When InSiCN (space group P3m1) is calculated with r²SCAN, the elastic constant C13 is 79.16 GPa, the elastic constant C33 is 439.1 GPa, the elastic constant C44 is 78.03 GPa, the ν_VRH is 0.250, the empirical Vickers hardness estimate is 15.88 GPa and the vL (polycrystal) is 7.534 km/s.

When Al2As2GaP (space group No. 156) is calculated with PBEsol, the elastic constant C13 is 38.83 GPa, the elastic constant C33 is 149.5 GPa, the elastic constant C44 is 37.70 GPa, the ν_VRH is 0.263, the empirical Vickers hardness estimate is 6.469 GPa and the vL (polycrystal) is 5.896 km/s.

We ran PBEsol on AlBeInSe4 (space group No. 82) and found that its elastic constant C13 is 35.94 GPa, its elastic constant C33 is 66.22 GPa, its elastic constant C44 is 35.81 GPa, its ν_VRH is 0.262, its vL (polycrystal) is 4.083 km/s and its transverse sound velocity vt of the polycrystalline aggregate is 2.319 km/s.

We ran PBEsol on CdMg2Te4Zn (space group No. 82) and found that its elastic constant C13 is 34.57 GPa, its elastic constant C33 is 52.19 GPa, its elastic constant C44 is 19.92 GPa, its ν_VRH is 0.341, its vL (polycrystal) is 3.538 km/s and its transverse sound velocity vt of the polycrystalline aggregate is 1.737 km/s.

We ran PBEsol on GeRh2Zn (space group No. 123) and found that its elastic constant C13 is 167.1 GPa, its elastic constant C33 is 261.2 GPa, its elastic constant C44 is 58.64 GPa, its orientationally averaged unscreened plasma frequency is 4.845 eV, its Drude plasma frequency for light polarized in the basal plane is 5.103 eV and its free-carrier plasma energy in the c direction is 4.284 eV.

When HfLiNO (space group No. 187) is calculated with PBEsol, the elastic constant C13 is 63.78 GPa, the elastic constant C44 is 102.0 GPa and the ν_VRH is 0.326.

We ran PBEsol on NaIrS2 (space group P-3m1) and found that its elastic constant C13 is 40.83 GPa, its elastic constant C33 is 97.01 GPa, its elastic constant C44 is 26.97 GPa, its ν_VRH is 0.280, its vL (polycrystal) is 4.496 km/s and its transverse sound velocity vt of the polycrystalline aggregate is 2.486 km/s.

We ran PBEsol on CaHfNi2 (space group No. 123) and found that its elastic constant C13 is 47.71 GPa, its elastic constant C33 is 146.4 GPa, its elastic constant C44 is 31.39 GPa, its orientationally averaged unscreened plasma frequency is 4.558 eV, its Drude plasma frequency for light polarized in the basal plane is 4.867 eV and its free-carrier plasma energy in the c direction is 3.866 eV.

When AuLaO (space group No. 129) is calculated with HSE06, the elastic constant C13 is 55.12 GPa, the elastic constant C33 is 109.2 GPa, the elastic constant C44 is 9.33 GPa, the ν_VRH is 0.367, the vL (polycrystal) is 3.337 km/s and the transverse sound velocity vt of the polycrystalline aggregate is 1.530 km/s.

When Mg2InNbO6 (space group R3) is calculated with r²SCAN, the elastic constant C13 is 96.63 GPa, the elastic constant C33 is 263.1 GPa, the elastic constant C44 is 77.88 GPa, the ν_VRH is 0.286, the vL (polycrystal) is 7.250 km/s and the transverse sound velocity vt of the polycrystalline aggregate is 3.972 km/s.

We ran PBEsol on SrCO3 (strontium carbonate) (space group No. 160) and found that its elastic constant C13 is 31.90 GPa, its elastic constant C33 is 52.74 GPa, its elastic constant C44 is 22.66 GPa, its ν_VRH is 0.262, its vL (polycrystal) is 5.040 km/s and its transverse sound velocity vt of the polycrystalline aggregate is 2.861 km/s. Measurements on SrCO3 (Pnma) find a longitudinal speed of sound of 5.3 km/s (isotropic average from Brillouin elastic constants) and a transverse speed of sound of 2.8 km/s (isotropic average from Brillouin elastic constants).

We ran r²SCAN on AlTi2W (space group No. 123) and found that its elastic constant C13 is 105.3 GPa, its elastic constant C33 is 222.3 GPa, its elastic constant C44 is 87.84 GPa, its ν_VRH is 0.281, its vL (polycrystal) is 5.720 km/s and its transverse sound velocity vt of the polycrystalline aggregate is 3.158 km/s.